First-principles data

Formula & Symmetry & Case & Functional & Result & experiment \\
\hline
Ti2Ta5In & P4/mmm, No. 123 & - & PBEsol & volume 17.7 Å³/atom & - \\
1T-rhodium ditelluride & P-3m1, No. 164 & - & r²SCAN & phonon-limited resistivity at 300 K along the best direction 31.15 μΩ cm; ratio of the highest to the lowest resistivity by direction 1.99; phonon-limited resistivity at 77 K by Ziman's formula in r2SCAN 7.52 μΩ cm; rise of the phonon-limited resistivity with temperature at 300 K in r2SCAN 0.347 % per K; Drude lifetime of the electrons at 300 K in r2SCAN 5.3 fs; plasma energy in r2SCAN 4.99 eV & - \\
Cu2PdWTe4 & P-42m, No. 111 & temperature: 300, bands: hse06, carriers: electrons, doping: 19 & derived from HSE06 and from r2SCAN's bands fitted to HSE06's (with spin-orbit coupling) & calculated band gap with spin-orbit coupling 0.80 eV & - \\
Ba3UO6 & R-3, No. 148 & - & r²SCAN & calculated band gap 2.58 eV & - \\
BeP2 & I41/amd & - & HSE06 & static dielectric constant 9.8 & - \\
Tl2HfCl6 & Fm-3m & - & r²SCAN & formation energy -1.79 eV/atom & - \\
LiMg2Au & Fm-3m, No. 225 & - & r²SCAN & formation energy -0.49 eV/atom & - \\
Tc5Si3 & I4/mcm, No. 140 & - & r²SCAN & formation energy -0.43 eV/atom & - \\
BaHfAs2 & P63/mmc & - & r2SCAN+rVV10 & volume 26.0 Å³/atom & - \\
PbBiOF3 & Pmm2, No. 25 & - & r2SCAN+rVV10 & formation energy -2.19 eV/atom & - \\
BiHg2F5 & Pmc2_1, No. 26 & - & r²SCAN & formation energy -1.94 eV/atom & - \\
KBaAu2Sb2 & P-3m1 & - & r2SCAN+rVV10 & net magnetic moment 0.00 μB/atom & - \\
LuIn2 & P6/mmm, No. 191 & - & linear response in PBEsol & electron-phonon coupling λ 0.45 & - \\
TiVMoB2 & Pmc21 & - & r²SCAN & density 6.62 g/cm³; energy above competing phases 33 meV/atom; cohesive energy 6.19 eV/atom; states at Fermi level 0.24 per eV per atom & - \\
titanium nitride fluoride & P4/nmm, No. 129 & - & r2SCAN+rVV10 & formation energy -2.54 eV/atom & - \\
epsilon-Ti2N & P42/mnm & - & r²SCAN & phonon-limited resistivity at 300 K along the best direction in r2SCAN 13.01 μΩ cm & - \\
Ca3SbP & Pnma, No. 62 & - & HSE06 & formation energy -1.21 eV/atom & - \\
GaBrF & P2_1/c, No. 14 & - & HSE06 & calculated least direct gap 4.88 eV & - \\
ScTi2B4C & R-3m, No. 166 & - & phonons alone in r2SCAN, at 300 K & mean free path of electrons at 300 K in r2SCAN 17.7 nm & - \\
(NO2)(ClF2) & P2/m, No. 10 & - & r2SCAN+D4 & formation energy -0.49 eV/atom & - \\
ZnHf2N3 & R3m, No. 160 & wavelength: 633, thickness: 10 & PBEsol, from the optical spectrum & plasma energy of the free electrons 4.18 eV & - \\
Bi2Te3 & P-3m1 & - & r2SCAN+D4 & volume 36.0 Å³/atom & Bi2Te3 (R-3m): volume = 33.87 Å³/atom (diffraction) \\
LuSBr & Pbcn, No. 60 & - & r2SCAN+D4 & net magnetic moment 0.00 μB/atom & - \\
OsBe & Pm-3m, No. 221 & - & r²SCAN & volume 10.8 Å³/atom & - \\